formula & symmetry & method & remark & result & observed \\
\hline
rhombohedral CaMnF$_{6}$ & R-3 & r²SCAN+U & - & theoretical band gap 3.89 eV & - \\
tetragonal LaPuZn$_{2}$Sb$_{2}$O$_{2}$ & P4mm & r2SCAN meta-GGA & - & mean Bader charge (La) 1.98 e; mean Bader charge (Pu) 1.96 e; mean Bader charge (Zn) 0.35 e; mean Bader charge (Sb) -0.97 e; mean Bader charge (O) -1.35 e & - \\
monoclinic SmBiO$_{3}$ & C2/m & r2SCAN meta-GGA & - & energy of formation -2.51 eV/atom & - \\
trigonal CsSb(AsO$_{4}$)$_{2}$ & P-3 & r2SCAN meta-GGA & - & mean Bader basin volume (Cs) 38.1 Å³; mean Bader basin volume (Sb) 8.6 Å³; mean Bader basin volume (As) 8.0 Å³; mean Bader basin volume (O) 16.5 Å³ & - \\
orthorhombic Ca$_{7}$TiN$_{6}$ & Ibam & r2SCAN meta-GGA & - & electron mass (along c) 0.52 m_e; electron mass (along a) 0.58 m_e; electron mass (along b) 0.59 m_e & - \\
In5Sn & C2/m & r2SCAN meta-GGA & - & reflectance (450 nm) 88 %; reflectance (550 nm) 86 %; reflectance (633 nm) 85 %; reflectance (650 nm) 84 % & - \\
monoclinic WNiPt$_{3}$ & C2/c & r2SCAN meta-GGA & metallic, and in good metals electrons carry most of the heat & bulk over shear modulus 2.54; longitudinal sound speed 4.76 km/s; transverse sound speed 2.42 km/s; mean sound speed 2.71 km/s; Debye temperature 332 K; minimum lattice thermal conductivity 0.90 W/(m K) & - \\
rhombohedral CaLaMg$_{2}$Au$_{4}$ & R-3m & r2SCAN meta-GGA & - & interband ε2 (0.5 eV) 82; interband ε2 (0.75 eV) 30; interband ε2 (1 eV) 19; interband ε2 (1.25 eV) 21; interband ε2 (1.5 eV) 16; interband ε2 (2 eV) 10 & - \\
tetragonal HfTiMoZn & P4mm & r2SCAN meta-GGA & - & unscreened plasma energy of free electrons 4.49 eV; least unscreened plasma energy over polarisations 3.70 eV; lowest plasmon 18.09 eV; sunlight absorbed by an opaque piece 44 %; daylight through a 10 nm film 25 %; width of hyperbolic range 0.00 eV & - \\
tetragonal YMg$_{4}$Pd$_{2}$ & P4$_{2}$/mnm & r2SCAN meta-GGA & - & states at the Fermi level per eV per atom of its element (Y 4d) 1.02; states at the Fermi level per eV per atom of its element (Pd 4d) 0.13 & - \\
triclinic GdCu(SeO$_{3}$)$_{2}$Cl & P-1 & r2SCAN meta-GGA & - & volume 15.4 Å³/atom & volume = 15.25 Å³/atom (diffraction) \\
tetragonal Rh$_{2}$ZrGa & I4/mmm & r2SCAN meta-GGA & - & permittivity at 633 nm (ε1) 13; permittivity at 633 nm (ε2) 19 & - \\
orthorhombic CaSbF$_{5}$ & Pbcm & r2SCAN meta-GGA & - & nearest neighbours (Sb–F) 1.96 Å; nearest neighbours (Ca–F) 2.34 Å & - \\
Ho2RhIn8 & P4/mmm & r2SCAN meta-GGA & - & elastic constant (C11) 124 GPa; elastic constant (C12) 44.0 GPa; elastic constant (C13) 49.3 GPa; elastic constant (C33) 121 GPa; elastic constant (C44) 32.0 GPa; elastic constant (C66) 30.8 GPa & - \\
hexagonal LaRh$_{3}$PtB & P6/mmm & r2SCAN meta-GGA & - & unscreened plasma energy of free electrons 3.79 eV; least unscreened plasma energy over polarisations 3.10 eV; lowest plasmon 9.84 eV; sunlight absorbed by an opaque piece 39 %; daylight through a 10 nm film 19 %; width of hyperbolic range 0.00 eV & - \\
cubic TaNbCr$_{4}$ & F-43m & r2SCAN meta-GGA & - & interband ε2 (0.5 eV) 54; interband ε2 (0.75 eV) 31; interband ε2 (1 eV) 25; interband ε2 (1.25 eV) 32; interband ε2 (1.5 eV) 36; interband ε2 (2 eV) 48 & - \\
MgAl2Te2Se2 & C2 & r²SCAN+rVV10 & - & bulk over shear modulus 1.90; longitudinal sound speed 3.90 km/s; transverse sound speed 2.17 km/s; mean sound speed 2.42 km/s; Debye temperature 235 K; minimum lattice thermal conductivity 0.49 W/(m K) & - \\
hexagonal UHCl$_{2}$ & P6$_{3}$/mmc & r²SCAN+rVV10 & - & distance to the next valence band of its spin 0.00 eV & - \\
ZrSnGe2O7 & C2 & r2SCAN meta-GGA & - & electrons per atom (filled shells, Zr 4d) 1.7; band centre from the valence band top (filled shells, Zr 4d) -4.54 eV; electrons per atom (filled shells, Sn 5s) 1.8; band centre from the valence band top (filled shells, Sn 5s) -3.43 eV; electrons per atom (filled shells, Sn 5p) 0.9; band centre from the valence band top (filled shells, Sn 5p) -4.04 eV & - \\
MgZr3Rh4 & R-3m & r2SCAN meta-GGA & - & unscreened plasma energy of free electrons 4.63 eV; least unscreened plasma energy over polarisations 4.43 eV; lowest plasmon 12.82 eV; sunlight absorbed by an opaque piece 47 %; daylight through a 10 nm film 36 %; width of hyperbolic range 0.00 eV & - \\
monoclinic Rh$_{4}$Si$_{3}$Sb & Pm & r2SCAN meta-GGA & - & field gradient Vzz (Sb) -14.8 ×10²¹ V/m²; field gradient's asymmetry (Sb) 0.23; quadrupole coupling size (Sb) 194 MHz; highest NQR line (Sb) 57.7 MHz & - \\
Cd2AuPuO6 & C2/m & r2SCAN meta-GGA & - & mean electron mass 2.30 m_e & - \\
tetragonal Ce$_{2}$Hf$_{2}$O$_{5}$Se$_{2}$ & I4/mmm & r2SCAN meta-GGA & - & energy above hull 21 meV/atom; cohesive energy 6.95 eV/atom; density 7.22 g/cm³; formation energy with spin-orbit coupling -3.316 eV/atom & - \\
orthorhombic RhGa$_{5}$ & Cmcm & r2SCAN meta-GGA & - & resistivity times mean free path along worst axis 22.8 ×10⁻¹⁶ Ω m² & - \\